First-principles data

Crystal  Symmetry  System  Method  Remark  Result  expt.
orthorhombic SnAl3V12  Pmmm  -  DFT-r2SCAN  -  cell length a 4.855 Å; lattice parameter b 4.864 Å; unit cell dimension c 9.497 Å  -
trigonal Al2Au3NiZr2  P3m1  C_i^×, pure-element reservoirs, 32-atom supercell  DFT (LDA)  doubtful: it includes the strain energy of another functional's geometry  formation enthalpy 0.56 eV  -
PdVTe4  -  freestanding sheet  HISS  doubtful: this k-mesh is coarse for a metal  E_vac − EF 4.76 eV  -
orthorhombic Pd6Pt2V  Fmmm  (100) face, slab thickness = 7.7 Å  DFT-PBEsol  -  electronic DOS in a window of about ±0.2 eV centered on the Fermi energy 1.158 states/eV per atom  -
hexagonal InAg2  P-6m2  Al_In (site 1 of 3), substituted fraction x = 1/16  PET-OMat-S (machine-learned potential)  -  substitution energy E_sub -0.06 eV  -
hexagonal Pb3Cu2Ti3  P-62m  -  r2SCAN+rVV10  -  calculated Eg 0.00 eV  -
cubic Pt2ScY  Fm-3m  (110) face, slab thickness = 7.1 Å  DFT-r2SCAN  -  calculated Eg 0.00 eV  -
tetragonal copper bismuth oxide  I4/mmm  (100) face, slab thickness = 3.9 Å  DFT-PBEsol  -  electronic DOS in a window of about ±0.2 eV centered on the Fermi energy 0.289 states/eV per atom  -
rhombohedral In2ZnGeO6  R3  He_i^×, cell size N_atoms = 40  r2SCANh  -  calculated widest DOS gap near the Fermi level EF 3.136 eV; calculated energy gap between occupied and unoccupied states 3.136 eV  -
tetragonal TiZr2Si2  P4/mbm  (100) face, slab thickness = 13.6 Å  DFT-r2SCAN  -  electronic DOS in a window of about ±0.2 eV centered on the Fermi energy 0.960 states/eV per atom  -
Zr2TaSiC4  P3m1  P substituting for Si, 1 in 4  r2SCAN+SOC  -  substitution energy E_sub 1.51 eV  -
tetragonal AlCo4Ti5  P4/mmm  (101) face, slab thickness = 5.7 Å  DFT-PBEsol  -  electronic DOS in a window of about ±0.2 eV centered on the Fermi energy 1.182 states/eV per atom; spin polarization P close to the Fermi level 7.87 %; maximum local spin moment 0.504 μB  -
Zr2Zn3Sn3  Pmmm  -  DFT (LDA)  -  electronic DOS in a window of about ±0.4 eV centered on the Fermi energy 0.465 states/eV per atom  -
monoclinic FeCaO2Cl  C2/m  -  DFT-PBEsol  not the ground state  magnetic moment 0.77 μB per atom  -
rhombohedral Zn2KBO3Br2  R32  -  DFT-HSE06  -  cell length a 4.976 Å; unit cell dimension c 28.75 Å  a = 4.962, c = 28.199 Å (293 K, X-ray diffraction)
monoclinic lithium hexafluorovanadate(III)  C2/c  v_F^× (site 1 of 9), cell size N_atoms = 60  DFT-HSE06  -  calculated energy gap between occupied and unoccupied states 0.058 eV; cell spin magnetic moment 13 μB; maximum local spin moment 2.239 μB  -
Zr6AuSn  Pm-3  Ga substituting for Sn, 1 in 4  r2SCAN-L  -  electronic DOS in a window of about ±0.4 eV centered on the Fermi energy 0.884 states/eV per atom  -
Sn3NbS8  -  freestanding sheet  SOGGA  -  E_vac − EF 5.66 eV  -
tetragonal Pu2SbP  P4/mmm  -  PBEsol+SOC  -  magnetic moment 2.30 μB per atom  -
orthorhombic Hg2Cd2MgTe5  Imm2  (010) face, slab thickness = 9.2 Å  vdW-DF-C09  -  E_vac − E_CBM 3.98 eV  -
orthorhombic ZnSc2N  Cmcm  (001) face, slab thickness = 13.3 Å  GAM  doubtful: it includes the strain energy of another functional's geometry  surface energy γ 1.30 J/m2  -
tetragonal Ga2Ti6N  P4/mmm  Ga_Ti^× (14-fold site), cell size N_atoms = 36  rev-vdW-DF2  -  electronic DOS in a window of about ±0.4 eV centered on the Fermi energy 1.038 states/eV per atom  -
Ga5Al2Sb7  R3m  neutral Al-on-Sb antisite (site 6 of 7), 42-atom cell  rev-vdW-DF2  -  calculated energy gap between occupied and unoccupied states 0.000 eV  -
AlCu4  -  film, in (110) orientation,, ~12 Å thick ({210} of the parent cubic lattice)  DFT-r2SCAN  -  calculated Eg 0.00 eV  -